Simulation summary

- NbSe₈W₃ [Pmm2, #25], [100] axis strained uniaxially by +3.6%: PBE+D3(BJ) lattice parameter along the a axis 3.436 Å, unit cell dimension b 12.60 Å, c 5.700 Å, ρ_calc 8.589 g/cc, nearest-neighbor distance averaged over all atoms 2.539 Å, minimum distance from Nb to its nearest neighbors 2.577 Å
- Cd3Mn2Te5 [R-3m], spins alternating (10-10) planes: GGA-PBEsol atomic volume 25 Å3/atom
- S₂Se [C2, #5], ordering with C2 symmetry, 67% of pairs unlike: LDA atomic volume 21 Å3/atom
- TaNbO5 [Pm]: GGA-PBEsol calculated minimum vertical band gap 2.546 eV
- GeS₂Zn [R-3m, #166]: GGA-PBEsol atomic volume 17 Å3/atom
- CrMoO₅S [Pm, #6], -1.5% biaxial strain in (001), no Poisson relaxation: HSEsol calculated bandgap energy 2.1 eV
- Au₃Pd₃Sn₂ [R-3m, #166]: PET-OMat-S (machine-learned potential) formation energy per atom -0.3 eV atom⁻¹
- O₆RuSnSr₂ [I4/m, #87], [001] axis strained uniaxially by -1.6%: SevenNet-0 (machine-learned potential) E_strain 1.905 meV/atom, uniaxial stress (+ tensile, − compressive) -2.923 GPa
- O₄TiV [Cmmm, #65], ε_biax = -2.4% in the (100) plane: PET-OMat-S (machine-learned potential) atomic volume 10 Å3/atom
- FeMn [Pm-3m, #221]: rev-vdW-DF2 magnetic moment 1.5 μB/atom
- Rb3Cl2Br [P-3m1]: PET-OMat-S (machine-learned potential) elastic modulus C44 12.15 GPa, polycrystalline Poisson's ratio ν (Hill average) 0.300, longitudinal wave velocity of the polycrystalline aggregate 2.714 km/s, shear sound speed (polycrystalline) 1.452 km/s, θD from elastic constants 149.2 K
- CdZnSSe [P3m1], -1% biaxial strain in the (0001) plane: HSE06@PBE calculated bandgap energy 2.0 eV; vs measured: Cd0.5Zn0.5S0.5Se0.5 (wurtzite, P63mc): band gap 2.43 eV (film, 300 K, optical transmission)
- ordered Ga₀.₇₅Al₀.₂₅N [Pmc2₁, #26], [100] axis strained uniaxially by -1.5%: GGA-PBE lattice parameter along the a axis 3.147 Å, unit cell dimension b 11.12 Å, c 5.206 Å, ρ_calc 5.328 g/cc, nearest-neighbor distance averaged over all atoms 1.929 Å, minimum distance from N to its nearest neighbors 1.898 Å
- Al₂C₃Hf₅ [R-3m, #166]: PET-OMAD-S (machine-learned potential) formation energy per atom -0.8 eV atom⁻¹
- ordered Hf₀.₅Zr₁.₅MoN₃ [P-3m1, #164]: GGA-PBE formation energy per atom -1.0 eV atom⁻¹
- AlCdInO₄ [R3m, #160]: MACE-MPA-0 (machine-learned potential) frequency of the lowest Γ-point optical mode (negative values denote imaginary frequencies) 71.95 cm-1
- BaCa₃S [Pm-3m, #221]: AM05 formation energy per atom -0.6 eV atom⁻¹
- L12 NbRh₃: PBEsol+SOC D(E) averaged from about 0.2 eV below to about 0.2 eV above EF 0.557 states/eV per atom, average band velocity magnitude at EF 5.278 10⁵ m/s
- HfNZr [Cmmm, #65], [010] axis strained uniaxially by -2%: PET-OMat-S (machine-learned potential) frequency of the lowest Γ-point optical mode (negative values denote imaginary frequencies) -35.16 cm-1
- V2TaWC4 [C2/m]: r²SCAN D(E) averaged from about 0.2 eV below to about 0.2 eV above EF 0.417 states/eV per atom
- CMoNTa [P3m1, #156]: PET-OMat-S (machine-learned potential) atomic volume 11 Å3/atom
- IrSn₄ [Ccce, #68], ε_biax = +1.5% in the (001) plane: r2SCAN+SOC D(E) averaged from about 0.2 eV below to about 0.2 eV above EF 0.360 states/eV per atom
- SnSiGe2 [Pm]: GFN1-xTB (tight binding) atomic volume 25 Å3/atom
- InLaSr₂ [Fm-3m, #225]: WC D(E) averaged from about 0.2 eV below to about 0.2 eV above EF 1.539 states/eV per atom, average band velocity magnitude at EF 2.259 10⁵ m/s